First-principles data

r2SCAN run on MgZr3C (space group Pm-3m) finished: formation energy = -0.44 eV per atom
HISS run on Si4CSn2Ge (space group P1), Cm configuration, 67% heteroatomic pairs finished: theoretical band gap = 0.00 eV
r2SCAN run on Sr3Bi2O8 (space group R-3m) finished: hole mass (harmonic mean over directions) = 0.931 m_e
r2SCAN+D3(BJ)-ATM run on C4H3N3 (space group Pc), +3% uniaxial strain along [001] finished: volume = 10.6 Å³ per atom; vs lab value: unstrained C4H3N3 (Pc): volume 10.74 Å³/atom (158 K, diffraction)